Calculated properties

Task: estimate the rev-vdW-DF2 result for orthorhombic W₂O₃S₃ (space group Cmm2, orthorhombic).
Answer: volume 23 Å^3/atom

Q: What does r2SCAN give for cubic NiFe (space group Pm3̄m, cubic) (remark: doubtful: it includes the strain energy of another functional's geometry)?
A: The E_form is 0.0 eV/atom.

Task: estimate the PBE result for orthorhombic lithium magnesium nitride (biaxially strained by -3% in the (100) plane).
Answer: theoretical energy gap 2.2 eV
In experiments on unstrained LiMgN (alloy, Fm-3m), the band gap is 3.2 eV (photoacoustic spectroscopy).

Task: estimate the rVV10 result for tetragonal iron diantimonide (space group I4/mcm, tetragonal) (remark: not the ground state).
Answer: magnetic moment per atom 0.8 μ_B/atom

Task: estimate the rigid-ion Morse (force field) result for GeTiO4 (space group F-43m) (on the lattice of GeSiO4).
Answer: B0 193 GPa

Task: estimate the r2SCAN result for anticotunnite disodium sulfide (remark: doubtful: it includes the strain energy of another functional's geometry).
Answer: E_form -1.3 eV/atom
Measurements on Na2S (Fm-3m) find a formation enthalpy of -389.1 kJ/mol (298 K).

Q: What does r2SCAN give for tetragonal ordered Sn₀.₁₂₅Si₀.₃₇₅Ge₀.₅ (space group P4̄m2, tetragonal) (+1.6% [001] uniaxial strain)?
A: The wavenumber of the lowest-lying optical phonon at the Brillouin zone centre (negative if imaginary) is 62.75 1/cm.

Q: What does PET-MAD-S 1.6 (machine-learned potential) give for orthorhombic Pb₃Si₅Ge₈ (space group Pmm2, orthorhombic)?
A: The volume is 25 Å^3/atom.